Task: estimate the r²SCAN+rVV10 result for PtSeS in No. 10 (remark: without LO-TO splitting).
Answer: highest phonon wavenumber at q = 0 (without LO–TO splitting) 342 1/cm

Task: estimate the TM result for Ir₄NiCo in No. 123.
Answer: average DOS within approximately ±0.2 eV of the Fermi level 1.159 states/eV per atom, DOS spin polarization near EF -3.44 % and largest atomic spin magnetic moment 1.375 μ_B

Task: estimate the MACE-MPA-0 (machine-learned potential) result for MnCo3Ni in Cm.
Answer: E_f 0.02 eV per atom

Task: estimate the DFT-PBEsol result for Nb₂HfO₇ in No. 205.
Answer: E_f -2.88 eV per atom

Task: estimate the DFT-PBEsol result for CaZnPb in P63mc (at 0.5 GPa).
Answer: lowest Γ-point phonon frequency excluding acoustic modes (imaginary reported as negative) 68.11 1/cm

Task: estimate the DFT-PBEsol result for In₃Pd₂Cu in No. 123.
Answer: bulk modulus 122 GPa

Q: What does PET-OMAD-S+D3(BJ) (machine-learned potential) give for SrRbSbCl₆ in No. 149 (keeping the RbCaSbCl₆ lattice) (remark: doubtful: it relaxed to a cell whose proportions differ from the given one's by over 8%; without LO-TO splitting)?
A: The highest phonon wavenumber at q = 0 (without LO–TO splitting) is 250 1/cm.

Q: What does r²SCAN+rVV10 give for TiW₂Si₂C₅ in No. 160?
A: The average DOS within approximately ±0.2 eV of the Fermi level is 0.334 states/eV per atom.

Q: What does DFT-HSE06 give for GaAg₂BTe₄ in No. 82?
A: The calculated band gap is 1.68 eV.

Q: What does DFT-PBEsol give for Ga₃InNAs₃ in No. 6?
A: The average DOS within approximately ±0.2 eV of the Fermi level is 0.062 states/eV per atom, the GH is 40.91 GPa, the Young's modulus (Voigt–Reuss–Hill average) is 104.2 GPa, the Poisson's ratio (Voigt–Reuss–Hill average) is 0.274, the empirically estimated Vickers hardness is 6.177 GPa and the speed of sound (longitudinal, polycrystalline) is 4.798 km/s.

Task: estimate the DFT-r2SCAN result for HfRh2Ga in I4/mmm.
Answer: average DOS within approximately ±0.2 eV of the Fermi level 0.248 states/eV per atom, avg. Fermi velocity vF 7.504 10⁵ m/s, Drude plasma energy ħω_p averaged over directions 4.974 eV, bare c-axis plasma frequency ωp,c 8.157 eV, (ρλ)_avg over directions 15.63 10⁻¹⁶ Ω m² and resistivity–mean free path product in the basal plane 90.79 10⁻¹⁶ Ω m²

Q: What does DFT-PBEsol give for ordered AlP₀.₂₅As₀.₇₅ in No. 6 (remark: without LO-TO splitting)?
A: The highest phonon wavenumber at q = 0 (without LO–TO splitting) is 407 1/cm.

Task: estimate the DFT-r2SCAN result for Ni₂FeMgC in No. 123 (-0.5% uniaxial deformation along [100]) (remark: doubtful).
Answer: E_strained − E_unstrained 0.203 meV/atom and applied uniaxial stress (σ > 0 for tension) -1.325 GPa

Task: estimate the r²SCAN+SOC result for La₂Ge₂Se in No. 166 (+0.75% [0001]/[112̄0] shear strain).
Answer: average DOS within approximately ±0.2 eV of the Fermi level 0.349 states/eV per atom

Q: What does DFT-r2SCAN give for Ga₂SeTe₂ in No. 9 (-0.5% biaxial strain parallel to (010))?
A: The lattice parameter a is 12.39 angstrom, the lattice constant b is 7.123 angstrom, the c-axis length is 7.931 angstrom, the crystallographic density Dx is 5.226 g/cm^3, the average distance from each atom to its closest neighbor is 2.472 angstrom and the shortest bond length from Ga to its first coordination sphere is 2.353 angstrom.

In experiments on unstrained MgSiO3 (Pbca), the volume is 10.40 Å³/atom (diffraction).
Task: estimate the SCAN+rVV10 result for CaIrO3-type MgSiO₃ (-2% uniaxial deformation along [010]).
Answer: V/N 7.9 A^3/atom

Experiment gives unstrained PtTe (R-3m) a band gap of 0 eV (a metal, no gap).
Q: What does r²SCAN+D3(BJ) give for PtTe in No. 166 (-1.2% uniaxial deformation along [11̄00])?
A: The calculated band gap is 0.00 eV.

In the lab, SrCO3 (strontianite (aragonite type), Pnma) shows a shear modulus of 32 GPa (single crystal, 298 K, from single-crystal stiffnesses, Brillouin spectroscopy).
Q: What does DFT-HSE06 give for SrCO₃ in No. 160?
A: The calculated lowest direct band-gap energy E_dir is 6.467 eV, the directionally averaged hole effective mass (harmonic mean) is 1.845 m₀, the GH is 31.14 GPa, the Young's modulus (Voigt–Reuss–Hill average) is 78.46 GPa, the single-crystal elastic constant C11 is 142.4 GPa and the single-crystal elastic constant C12 is 44.49 GPa.

Task: estimate the Hartree-Fock result for AlNaS₂ in No. 166.
Answer: calculated band gap 10.08 eV

Q: What does DFT-HSE06 give for In2Si2O7 in C2/m?
A: The calculated lowest direct band-gap energy E_dir is 4.812 eV.

Task: estimate the DFT (LDA) result for ordered In₀.₅Ga₀.₅As in No. 129 (remark: doubtful).
Answer: average DOS within approximately ±0.4 eV of the Fermi level 0.363 states/eV per atom

Task: estimate the DFT-PBEsol result for tetragonal MoBaO₄ (+0.75% biaxial strain parallel to (001)).
Answer: lowest Γ-point phonon frequency excluding acoustic modes (imaginary reported as negative) 76.36 1/cm, mean electronic dielectric constant ε∞ 3.653, directionally averaged long-wavelength refractive index 1.911 and refractive index difference ne − no -0.005

Task: estimate the MACE-MPA-0 (machine-learned potential) result for AuAsTe₄ in No. 12 (+0.75% uniaxial deformation along [100]) (remark: without LO-TO splitting).
Answer: highest phonon wavenumber at q = 0 (without LO–TO splitting) 141 1/cm

Q: What does DFT-r2SCAN give for Pd4S in P-421c (+3.6% uniaxial strain along [100])?
A: The lowest Γ-point phonon frequency excluding acoustic modes (imaginary reported as negative) is 54.43 1/cm.

Q: What does DFT-PBEsol give for Y₃Sb₂Se in No. 164?
A: The average DOS within approximately ±0.2 eV of the Fermi level is 0.292 states/eV per atom, the GH is 41.77 GPa, the Young's modulus (Voigt–Reuss–Hill average) is 104.7 GPa, the single-crystal elastic constant C11 is 121.7 GPa, the single-crystal elastic constant C12 is 35.96 GPa and the single-crystal elastic constant C13 is 53.70 GPa.

Task: estimate the MACE-MPA-0 (machine-learned potential) result for Ag2Cu3 in R-3m.
Answer: bulk modulus 87 GPa

Q: What does DFT-PBEsol give for ordered Mg₀.₅Zn₀.₅S₀.₇₅Te₀.₂₅ in No. 160 (-0.75% biaxial strain parallel to (0001))?
A: The E_strained − E_unstrained is 0.883 meV/atom and the average in-plane stress (tensile positive) is -0.826 GPa.

Q: What does DFT-r2SCAN give for La4Ru4Si3Ge in I4mm (at 1.5 GPa)?
A: The average DOS within approximately ±0.4 eV of the Fermi level is 0.651 states/eV per atom.

In experiments on LuH2 (Fm-3m), the highest zone-centre phonon is 1200 cm⁻¹ (powder, Raman spectroscopy).
Task: estimate the DFT-r2SCAN result for fluorite-type LuH₂ in No. 225 (remark: without LO-TO splitting).
Answer: highest phonon wavenumber at q = 0 (without LO–TO splitting) 1217 1/cm

Q: What does DFT-r2SCAN give for SnMgCa in No. 62?
A: The bulk modulus is 45 GPa.

Q: What does DFT-PBEsol give for Al₃Cu₂RhZr₃ in No. 189 (remark: without LO-TO splitting)?
A: The highest phonon wavenumber at q = 0 (without LO–TO splitting) is 359 1/cm.

Task: estimate the TASK result for Au₂SrGeS₂Se₂ in No. 5.
Answer: conduction-band effective mass 0.64 m₀